DFT results

Formula & Symmetry & System & measured & Method & Remark & Result \\
\hline
β-gallium selenide & - & -2.25% biaxial strain in the (0001) plane, other dimensions held & unstrained GaSe (P63/mmc): band gap 2.0 eV & PBE+D3(BJ) & - & theoretical band gap 1.11 eV \\
Bh CoPt & - & - & - & EAM (force field) & - & bulk modulus 242 GPa \\
Li4AuInPb2 & R-3m & - & - & PET-OMat-S (machine-learned potential) & - & bulk modulus 39 GPa \\
hexagonal ErNb & No. 187 & on the lattice of ErHf & - & DFT-PBEsol & - & mean distance to the nearest neighbour 3.225 Å; mean distance from the Nb site to its 12 nearest neighbours 3.244 Å \\
trigonal In₂Ga₅AlN₈ & No. 156 & +1.6% biaxial strain in the (0001) plane & - & PET-OMAD-S (machine-learned potential) & - & energy relative to the unstrained cell 6.464 meV/atom; mean in-plane stress, positive in tension 5.162 GPa \\
chalcopyrite silver gallium telluride & - & - & volume 29.51 Å³/atom (diffraction) & MACE-MPA-0 (machine-learned potential) & - & volume 31.8 Å³/atom \\
Sc4InN5 & C2/m & -2% uniaxial strain along [100] & - & DFT-PBEsol & - & energy relative to the unstrained cell 5.374 meV/atom; uniaxial stress, positive in tension -7.364 GPa \\
trigonal NbSi₅C₃Ge₃ & No. 156 & - & - & rSCAN & - & density of states within about 0.4 eV of the Fermi level 0.263 states/eV per atom \\
cubic MnAuNiGe & No. 216 & - & - & DFT-PBEsol & - & energy of formation 0.05 eV/atom \\
ordered Bi₂S₁.₅Te₁.₅ & - & two-dimensional crystal, +1% uniaxial strain in its plane, at right angles to a shortest lattice vector & - & DFT-PBEsol & doubtful & electron affinity 4.42 eV \\
NaCl-type hafnium carbide & - & +0.5% biaxial strain in the (001) plane & - & PW91 & - & volume 12.7 Å³/atom \\
trigonal PbSbAsO₆ & No. 149 & -1% biaxial strain in the (0001) plane & - & DFT-PBE & without LO-TO splitting & top optical phonon 660 cm-1 \\
La2Al2I & P63/mmc & on the lattice of La2Ru2I & - & r2SCAN+rVV10 & - & theoretical band gap 0.00 eV \\
GaBN2 & P3m1 & - & - & rev-vdW-DF2 & - & mean electron mass 0.37 m_e \\
wurtzite MgTe & P63mc & - & - & DFT-PBE & - & elastic constant C33 55.64 GPa; elastic constant C44 10.59 GPa \\
PbHfO3 & P4mm & - & PbHfO3 (Pbam): volume 14.12 Å³/atom (diffraction) & DFT (LDA) & - & volume 13.7 Å³/atom \\